Simulation summary

Tl2TeS4 (I4/m) | DFT-r2SCAN | formation energy -0.13 eV atom⁻¹
PbO2 (I4/m), -4.5% uniaxial strain along [110] | DFT-HSE06 (remark: without LO-TO splitting) | highest-frequency Γ mode without LO–TO splitting 662 cm^-1; vs experimental value: unstrained PbO2 (P42/mnm): highest zone-centre phonon 653 cm⁻¹ (Raman)
Sr4PoS3 (Pm-3m) | PET-MAD-S 1.6 (machine-learned potential) | polycrystalline shear modulus in the Voigt-Reuss-Hill approximation 30.97 GPa | E_VRH 76.18 GPa | highest Γ-point phonon frequency of the simulation cell 190.6 cm^-1 | ΔE_mix vs. Fm-3m SrPo and Fm-3m SrS 117.1 meV atom⁻¹ | Hill-averaged Poisson ratio 0.230 | polycrystalline P-wave velocity 4.461 km s⁻¹
Tl2CuAgS4 (I-42m) | HISS | calculated lowest direct bandgap 0.695 eV | hole effective mass mh* harmonically averaged over directions 0.266 m0
Tl2CaI4 (C2/m) | DFT-PBEsol | length of lattice vector a 14.86 angstrom | b 4.591 angstrom | unit cell dimension c 9.373 angstrom | volumetric mass density 5.641 g/cm³ | mean distance to the closest neighbouring atom 3.170 angstrom | interaxial angle β in the conventional cell 118.3 °
NbTaGe (Fmmm), -1% uniaxial strain along [001] | SevenNet-0 (machine-learned potential) | wavenumber of the lowest-lying optical phonon at the Brillouin zone centre (negative if imaginary) 62.39 cm^-1
ordered Pd4Te0.5S0.5 (P-4), -1.6% biaxial strain in the (001) plane | rMS-RPBEl | average DOS within approximately ±0.2 eV of the Fermi level 0.466 states/eV per atom
Bi2CdCaCs2 (P-4m2) | DFT-PBEsol | average volume per atom 39.8 Å³/atom
AuNCO (Cmcm) | PBEsol+D3(BJ) | calculated Eg 1.20 eV
Pt3Nb2Ta (P4/mmm) | DFT-PBEsol | average volume per atom 15.9 Å³/atom
RuZr2Si2 (Immm), -0.5% uniaxial strain along [001] | DFT-HSE06 | average DOS within approximately ±0.2 eV of the Fermi level 0.424 states/eV per atom | energy difference ΔE with respect to the unstrained lattice 0.419 meV atom⁻¹ | stress along the uniaxial loading direction (positive for tension) -1.556 GPa
Al5N4As (I-4m2) | PBEsol+SOC | calculated Eg 0.00 eV